DFT results

Formula & Space group & measured & Method & Atomic volume [Å3/atom] \\
\hline
K2Cu2Te5 & Cmcm & - & r²SCAN & 30 \\
orthorhombic SrCuO2 & - & - & r2SCAN+U+rVV10 & 14 \\
orthorhombic Ag2NiCl4 & Imma & - & HSE06 & 23 \\
TaAg2 & P6/mmm & - & r²SCAN & 17 \\
TiAl3-type TaPd3 & - & volume = 15.01 Å³/atom (diffraction) & r²SCAN & 15 \\
D03 Fe3Ga & Fm-3m & Fe3Ga (Pm-3m): volume = 12.67 Å³/atom (diffraction) & PBEsol & 11 \\
orthorhombic ScTi3N4 & Cmmm & - & r²SCAN & 10 \\
V4AlSn & Cmmm & - & r²SCAN & 15 \\